Sr10Co2Fe3Mo5O30 (P-1) by r2SCAN+U -> volume per atom 12.4 Å3/atom
LiZr(CO$_3$)(PO$_4$) (P2$_1$, no. 4) by r2SCAN meta-GGA -> volume per atom 15.0 Å3/atom
C$_{10}$H$_8$N$_4$ (P$\bar{1}$, no. 2) by r2SCAN+rVV10 -> volume per atom 9.6 Å3/atom [measured: volume = 10.44 Å³/atom (298 K, diffraction)]
Sc6CrBi2 (P-62m) by r2SCAN meta-GGA -> volume per atom 23.9 Å3/atom